With DFT-PBEsol, we obtain for C40 tantalum disilicide (P6422) a density of states within about 0.4 eV of the Fermi level of 0.301 states/eV per atom, a shear modulus (Hill average) of 149.8 GPa, a Young's modulus (Hill average) of 358.7 GPa, an elastic constant C11 of 380.1 GPa, an elastic constant C12 of 87.55 GPa and an elastic constant C13 of 91.22 GPa. When it is measured, the shear modulus is 151 GPa (295 K, resonant ultrasound spectroscopy), the Young's modulus is 337 GPa (293 K), the C11 is 375.3 GPa (resonant ultrasound spectroscopy), the C12 is 78.4 GPa (resonant ultrasound spectroscopy) and the C13 is 90.1 GPa (resonant ultrasound spectroscopy).
With WC, we obtain for cubic K2NbSnO6 (Fm-3m) a density of states within about 0.4 eV of the Fermi level of 0.495 states/eV per atom.
With DFT-HSE06, we obtain for Zr substituting for Ti in B11 TiAg (P4/nmm) (1 in 16) a density of states within about 0.4 eV of the Fermi level of 0.322 states/eV per atom.
With DFT-r2SCAN, we obtain for orthorhombic IrPb (Cmcm) a density of states within about 0.4 eV of the Fermi level of 0.544 states/eV per atom.
Calculations on monoclinic Y5TiN6 (C2/m) with DFT-PBEsol yield a density of states within about 0.4 eV of the Fermi level of 0.155 states/eV per atom, a shear modulus (Hill average) of 136.4 GPa, a Young's modulus (Hill average) of 328.5 GPa, a Poisson's ratio (Hill average) of 0.204, a longitudinal speed of sound in a polycrystal of 7.825 km/s and a transverse speed of sound in a polycrystal of 4.771 km/s.
Calculations on a neutral Pt-on-Se antisite (site 2 of 2) in Pt3TeSSe4 (P3) (27-atom cell) with r2SCAN+rVV10 yield a density of states within about 0.4 eV of the Fermi level of 0.226 states/eV per atom.
With DFT-HSE06, we obtain for Fe2P-type Pt2Ge (P-62m) a density of states within about 0.4 eV of the Fermi level of 0.193 states/eV per atom.
Calculations on Mn_{Cr} in rhombohedral Y2CrFe (R3m) (1 of 7 replaced) with DFT-HSE06 yield a density of states within about 0.4 eV of the Fermi level of 0.695 states/eV per atom.